First-principles data

Calculations on orthorhombic In3AlP3As (No. 38) (biaxially strained by +2.4% in the (010) plane, cell otherwise fixed) with DFT-r2SCAN (remark: doubtful) yield a ⟨ε_∞⟩ of 9.822 and a direction-averaged n(0) of 3.134.
Calculations on Al4N3P (P-43m) (+2.25% biaxial strain in the (001) plane) with r²SCAN+D3(BJ) (remark: doubtful: the gap is so narrow that the bands may be crossed or inverted) yield a theoretical direct gap E_g,dir of 0.172 eV.
With HSE12s, we obtain for CdLa3O (Pm-3m) (-1% uniaxial strain along [110]) (remark: without LO-TO splitting) a highest optical phonon frequency at Γ of 344 cm⁻¹.
With optB88-vdW, we obtain for orthorhombic K2O (No. 62) a cell volume per atom of 20 Å^3/atom. In the lab, K2O (Fm-3m) shows a volume of 22.22 Å³/atom (diffraction).
Calculations on Al3P2As (P-4m2) with DFT-r2SCAN yield a cell volume per atom of 21 Å^3/atom.
With DFT-r2SCAN, we obtain for TiV3Ru4 (P4/mmm) a cell volume per atom of 14 Å^3/atom.
With DFT-PBEsol, we obtain for hexagonal ScPd2Zn3 (No. 191) a theoretical bandgap energy of 0.0 eV.
With DFT-r2SCAN, we obtain for ZrW2Si6 (C222) (remark: doubtful) a λ of 0.273 and a mean free path l_e of conduction electrons at room temperature of 9.153 nm.
Calculations on KLaPo2 (P63/mmc) with DFT-PBEsol yield a bulk modulus B of 24 GPa.
Calculations on Al2Se3 (Imm2) with DFT-HSE06 yield a theoretical direct gap E_g,dir of 2.498 eV. When Al2Se3 (defect wurtzite, P63mc) is measured, the band gap is 3.1 eV (300 K).
Calculations on monoclinic GaAl2N2Sb (No. 4) with AM05 yield a theoretical bandgap energy of 0.6 eV.
Calculations on rhombohedral Sc5InGaN7 (No. 160) with PET-OMat-S+D3(BJ) (machine-learned potential) yield a single-crystal elastic constant C44 of 94.96 GPa, a ν_H of 0.261, a longitudinal acoustic velocity (polycrystalline average) of 8.119 km s⁻¹, a transverse elastic wave velocity in the polycrystal of 4.620 km s⁻¹ and a Debye temperature Θ_D from the average sound velocity of 683.4 K.